First-principles data

[MACE-MPA-0 (machine-learned potential)] Bi2O2Se [#160] (remark: doubtful: it includes the strain energy of another functional's geometry): enthalpy of formation = -0.85 eV atom⁻¹ [measured: Bi2O2Se (I4/mmm): formation enthalpy -437.7 kJ/mol, or -0.9072 eV/atom (298 K, temperature dependence of measured decomposition pressure)]
[Stillinger-Weber (force field)] ordered Hg0.25Zn0.75S0.5Se0.5 [#25]: V/N = 22.7 Å³/atom
[PBEsol] Ni: Debye temperature ΘD from the average sound velocity = 513.0 K [measured: Debye temperature 450 K (low-temperature value)]
[WC] ZrSiO4 [#65]: V/N = 10.3 Å³/atom [measured: ZrSiO4 (I41/amd): volume 10.90 Å³/atom (diffraction)]